Calculated properties

formula	symmetry	system	method	remark	result	expt.
Sn2NF4Cl	Pmmm	-	DFT (PBEsol)	-	electronic DOS in a window of about ±0.2 eV centered on the Fermi energy 0.602 states/eV per atom	-
CuZnH2	P4/mmm	-	PET-OMAD-S (machine-learned potential)	-	formation energy per atom 0.46 eV/atom	-
HfSnSe4	P-3m1	+1.6% (0001) biaxial strain	PBE+D3(BJ)	doubtful: the gap is so narrow that the bands may be inverted	harmonic average of the effective mass of holes over crystal directions 0.461 mₑ	-
NbVC	P3m1	-	MACE-MPA-0 (machine-learned potential)	-	G_VRH 68.26 GPa; Young's modulus E in the Hill approximation 186.2 GPa; elastic stiffness coefficient c11 375.2 GPa; elastic stiffness coefficient c12 154.3 GPa; elastic stiffness coefficient c13 158.0 GPa; elastic stiffness coefficient c33 362.7 GPa	-
In4GaSc3N8	P3m1	-	DFT (r2SCAN)	-	harmonic average of the effective mass of holes over crystal directions 0.517 mₑ	-
PtCdPb	Imma	-	DFT (LDA)	-	electronic DOS in a window of about ±0.2 eV centered on the Fermi energy 0.377 states/eV per atom	-
FeCoB2	Pmn21	+1.5% biaxial strain parallel to (010), zero out-of-plane strain	DFT (PBEsol)	-	electronic DOS in a window of about ±0.2 eV centered on the Fermi energy 0.647 states/eV per atom; spin polarization ratio near the Fermi energy -71.60 %; maximum atom-resolved spin moment 1.155 Bohr magnetons; energy difference ΔE with respect to the unstrained lattice 7.620 meV per atom; average of the two in-plane principal stresses (tension taken as positive) 10.35 GPa	-
BaPbTi2O6	Amm2	+1.5% (001) biaxial strain	DFT (PBEsol)	doubtful	harmonic average of the effective mass of holes over crystal directions 1.408 mₑ	-
Ga3PAsSb	Imm2	under uniaxial strain of +2.4% in the [001] direction, other dimensions fixed	HSE06@PBE	-	calculated band gap 0.82 eV	-
ZrSi2GeO8	P-1	at 12 gigapascals	DFT (r2SCAN)	-	calculated band gap 3.45 eV	-
In3AlN4	Pm	-1% uniaxial strain along [100]	DFT (PBEsol)	-	atomic volume 14.0 Å³/atom	-
Mo2N	R-3m	-	DFT (PBE)	-	electronic DOS in a window of about ±0.2 eV centered on the Fermi energy 0.585 states/eV per atom; average electron speed at the Fermi level 3.979 10⁵ m/s	-
La2Sb	I4/mmm	-	DFT (PBE)	-	unit cell dimension a 4.658 Å; c-axis lattice parameter 18.22 Å; ρ 6.713 g/cm^3; average nearest-neighbor distance 3.324 Å	a = 4.629, c = 18.098 Å (diffraction), density = 6.87 g/cm³ (298 K, X-ray density)
goethite (HFeO2)	Pnma	+1.5% uniaxial strain along [100], other dimensions held	MACE-MPA-0 (machine-learned potential)	-	energy difference ΔE with respect to the unstrained lattice 1.371 meV per atom; axial stress under uniaxial loading (tensile positive) 3.170 GPa	-
Ga3Al3As2Sb4	Cm	-2.4% biaxial strain parallel to (100), zero out-of-plane strain	DFT (PBEsol)	-	m_e* 0.13 mₑ	-
cubic strontium fluoride	-	-	GW (G0W0 from PBE)	-	calculated band gap 10.21 eV	-
RbAgCuBr4	P42/mmc	-1% (100) biaxial strain	DFT (PBEsol)	-	c-axis lattice parameter 9.354 Å; ρ 4.041 g/cm^3; average nearest-neighbor distance 2.591 Å; shortest Br–X distance (X in the first shell) 2.417 Å; longest Br bond length in the first coordination shell 2.616 Å; strain perpendicular to the (100) plane 0.732 %	-
ordered InSb0.5As0.5	I-42d	-	DFT (PBE)	-	calculated band gap 0.00 eV	InSb0.5As0.5 (alloy, zinc blende, F-43m): band gap = 0.11 eV (film, 5 K, magneto-infrared transmission)
Sc2BAlN4	P4/mmm	-	DFT (PBEsol)	-	formation energy per atom -0.82 eV/atom	-
Pb4SnS5	Immm	strained +2.25% in shear between [100] and [001]	DFT (r2SCAN)	-	average nearest-neighbor distance 2.923 Å; shortest Pb–X distance (X in the first shell) 2.934 Å; longest Pb bond length in the first coordination shell 3.041 Å	-
ordered Hf0.5Zr0.5Si2	F222	-	DFT (r2SCAN)	-	electronic DOS in a window of about ±0.2 eV centered on the Fermi energy 0.294 states/eV per atom	-
MoSSe	-	2D form	DFT (PBEsol)	-	calculated band gap 1.60 eV	-
PtCu2Al6	I4/mmm	at 3 gigapascals	PET-MAD-S 1.6 (machine-learned potential)	-	atomic volume 16.0 Å³/atom	-
BiSbSTe2	R3m	+1.2% (0001) biaxial strain	PBE+D3(BJ)	-	unit cell dimension a 4.247 Å; c-axis lattice parameter 28.53 Å; ρ 6.907 g/cm^3; average nearest-neighbor distance 2.938 Å; shortest Bi–X distance (X in the first shell) 3.035 Å; longest Bi bond length in the first coordination shell 3.286 Å	-
tin monoxide	Pmn21	-	HSE06@PBE	-	calculated band gap 2.00 eV	SnO (P4/nmm): band gap = 0.7 eV
ordered Sn0.5Ge2.5N4	Pm	-	PET-OMat-S (machine-learned potential)	-	softest optical mode frequency at q = 0 (negative if unstable) 88.98 cm⁻¹	-
aluminum chloride	C2/m	-1.5% (001) biaxial strain	HSE06@PBE	-	calculated lowest direct band-gap energy E_dir 6.667 eV	-
Cd4SSeTe2	P-42m	-	Stillinger-Weber (force field)	-	atomic volume 29.9 Å³/atom	-
quartz-type germanium dioxide	-	-	GW (G0W0 from PBE)	-	calculated band gap 5.71 eV	band gap = 6.6 eV (hexagonal, quartz type)
InGa2BN4	P3m1	-	DFT (LDA)	-	calculated lowest direct band-gap energy E_dir 1.055 eV	-
Ta2NbMoCo8	P3m1	+2.4% (0001) biaxial strain	PW91	-	magnetic moment 0.48 μB per atom	-
TaNbC	P3m1	-	PET-OMAD-S (machine-learned potential)	without LO-TO splitting	highest Γ-point phonon frequency 647 cm⁻¹	-